First-principles data

| compound | symmetry | case | method | remark | result | measured |
|---|---|---|---|---|---|---|
| tetragonal AsCuHg | P4/nmm | at a pressure of 3 GPa | DFT (PBEsol) | - | volume per atom 17.3 A^3/atom | - |
| trigonal LiTe2Ti | P-3m1 | - | revTPSS | - | total magnetic moment per atom 0.21 μB/atom | - |
| rhombohedral S4Sn3Te4Ti | R3m | under biaxial strain of -0.8% in the (0001) plane | DFT (PBEsol) | - | lattice parameter along the a axis 7.756 Å; c 18.91 Å; calculated density 5.273 g/cm^3; average nearest-neighbor distance ⟨d_NN⟩ 2.602 Å; distance from tin to the closest atom in its first coordination shell 2.573 Å; d_max from Sn to its first coordination shell 2.622 Å | - |
| tetragonal BaCaO6Ti2 | P4mm | - | DFT (PBE) | - | Voigt–Reuss–Hill shear modulus 42.79 GPa; VRH Young's modulus 107.0 GPa; C11 275.8 GPa; C12 62.65 GPa; C13 64.15 GPa | - |
| Hf3V2Se8Te2 | P3m1 | +1.5% uniaxial strain along [1-100] | PBE+D3(BJ) | - | volume per atom 23.0 A^3/atom | - |
| tetragonal FeMnNi6 | P4/mmm | - | PET-OMat-S (machine-learned potential) | - | C44 133.4 GPa; polycrystalline Poisson's ratio ν (Hill average) 0.270; speed of sound (longitudinal, polycrystalline) 5.851 km/s; aggregate shear-wave velocity V_S 3.283 km/s; Debye temperature from elastic constants 487.0 K | - |
| rhombohedral AgHf2IrSn2 | R3m | +1.6% uniaxial strain parallel to [1-100] | DFT-LDA | - | volume per atom 20.9 A^3/atom | - |
| trigonal lithium indium disulfide (LiInS2) | P3m1 | - | PET-MAD-S 1.6 (machine-learned potential) | without LO-TO splitting | highest optical phonon frequency at Γ 410 1/cm | LiInS2 (Pna21): highest zone-centre phonon 400.4 cm⁻¹ (single crystal, polarized infrared reflectivity fit) |
| Ta2Nb3C5 | Amm2 | on the lattice of Ta2Nb3N5 | DFT (PBE) | - | average nearest-neighbor distance ⟨d_NN⟩ 2.232 Å; average distance from the C site to its 6 nearest neighbors 2.236 Å | - |
| monoclinic AgAsSSe | P21/m | - | DFT (PBEsol) | - | calculated density 6.304 g/cm^3; average nearest-neighbor distance ⟨d_NN⟩ 2.611 Å; lattice parameter along the a axis 6.518 Å; cell parameter along the b axis 3.797 Å; c 6.618 Å; interaxial angle β in the conventional cell 109.1 ° | - |
| rhombohedral C2NbV | R3m | - | DFT (PBEsol) | - | calculated density 5.609 g/cm^3; average nearest-neighbor distance ⟨d_NN⟩ 1.971 Å; lattice parameter along the a axis 3.277 Å; c 16.03 Å; average distance from the V site to its 4 nearest neighbors 1.949 Å | - |
| tetragonal Co2Ir | I4/mmm | keeping the Co2Cu lattice | DFT (PBE) | doubtful | total magnetic moment per atom 0.88 μB/atom | - |
| trigonal InN3ScY | P3m1 | - | MACE-MPA-0 (machine-learned potential) | without LO-TO splitting | highest optical phonon frequency at Γ 545 1/cm | - |
| cubic F3RbTa | Pm-3m | - | r2SCAN meta-GGA | doubtful: it includes the strain energy of another functional's geometry | E_f -2.02 eV per atom | - |
| trigonal Ge2PbSe3 | P-3m1 | - | PET-MAD-S 1.6 (machine-learned potential) | - | Voigt–Reuss–Hill shear modulus 32.31 GPa; VRH Young's modulus 81.12 GPa; C11 96.16 GPa; C12 27.55 GPa; C13 41.61 GPa; C33 83.74 GPa | - |
| monoclinic BiP6 | C2/m | +0.5% uniaxial strain parallel to [001] | DFT-LDA | - | DOS within ~0.2 eV of E_F 0.406 states/eV per atom | - |
| hexagonal tungsten sulfide selenide (WSeS) | P-6m2 | - | GFN1-xTB (tight binding) | - | computed VBM–CBM gap 0.96 eV | WSeS (P3m1): optical gap 1.89 eV (film, 1 layer, 4 K, reflectance contrast and photoluminescence) |
| AlB2-type yttrium disilicide | - | under biaxial strain of +2% in the (0001) plane | PET-OMAD-S (machine-learned potential) | - | strain energy per atom 8.323 meV per atom; mean in-plane stress (negative in compression) 3.535 GPa | - |
| tetragonal barium manganese arsenide (BaMn2As2) | I4/mmm | ferromagnetic (001) sheets with alternating magnetization | AM05 | doubtful: it includes the strain energy of another functional's geometry | energy referenced to the solution from a ferromagnetic initial guess 4.42 meV per Mn atom | - |
| tetragonal Ge2Si | I4/mmm | - | r2SCAN meta-GGA | - | calculated density 5.070 g/cm^3; average nearest-neighbor distance ⟨d_NN⟩ 2.686 Å; lattice parameter along the a axis 3.232 Å; c 10.87 Å; minimum nearest-neighbour distance for Si 2.686 Å | - |
| monoclinic CN4Si2 | P21/m | - | GFN1-xTB (tight binding) | - | computed VBM–CBM gap 3.64 eV | - |
| cubic AgCoFePb | F-43m | at a pressure of 12 GPa | DFT (PBE) | - | mean Fermi velocity ⟨v_F⟩ 3.896 10⁵ m/s; largest single-site spin moment (m_max) 2.833 μ_B | - |
| cubic MnZn3 | Pm-3m | - | DFT-LDA | not the ground state | DOS within ~0.2 eV of E_F 0.547 states/eV per atom; mean Fermi velocity ⟨v_F⟩ 4.112 10⁵ m/s; spin polarization ratio near the Fermi energy 6.11 %; largest single-site spin moment (m_max) 2.158 μ_B | MnZn3 (α): ordered moment 2.5 μB (for Mn, neutron diffraction) |
| Hf2S3Se3Ti | - | 2D sheet | PET-OMat-S+D3(BJ) (machine-learned potential) | - | lowest Γ-point phonon frequency excluding acoustic modes (imaginary reported as negative) 53.28 1/cm | - |
| hexagonal gallium monophosphide | - | +1.5% uniaxial strain parallel to [1-100] | DFT (PBEsol) | - | lattice parameter along the a axis 3.870 Å; c 6.302 Å; calculated density 4.132 g/cm^3; average nearest-neighbor distance ⟨d_NN⟩ 2.355 Å; distance from gallium to the closest atom in its first coordination shell 2.355 Å; d_max from Ga to its first coordination shell 2.366 Å | GaP (P63mc): a = 3.842, c = 6.335 Å (nanostructure, synchrotron X-ray diffraction); unstrained GaP (F-43m): density 4.13 g/cm³ (theoretical density) |
| orthorhombic Co7Ni | Pmm2 | - | DFT-LDA | doubtful: it includes the strain energy of another functional's geometry | E_f 0.01 eV per atom | - |
| cubic CHf4N3 | Pm-3m | - | DFT (PBE) | - | volume per atom 11.9 A^3/atom | - |
| cubic Ag3Bi | Pm-3m | - | DFT (PBEsol) | - | E_f 0.07 eV per atom | - |
| tetragonal zirconium titanate (ZrTiO4) | P-4m2 | - | PET-OMAD-S+D3(BJ) (machine-learned potential) | - | volume per atom 10.2 A^3/atom | - |
| SiO2 | C2/c | +1.6% biaxial strain in the (010) plane, other dimensions held | MACE-MPA-0 (machine-learned potential) | - | strain energy per atom 2.456 meV per atom; mean in-plane stress (negative in compression) 1.516 GPa | - |
| monoclinic AlGaO3 | Cm | -2% uniaxial strain parallel to [001] | PET-MAD-S 1.6 (machine-learned potential) | - | volume per atom 9.9 A^3/atom | - |
| trigonal AuBiCuSn | P3m1 | - | DFT (PBE) | - | lowest Γ-point phonon frequency excluding acoustic modes (imaginary reported as negative) 67.66 1/cm | - |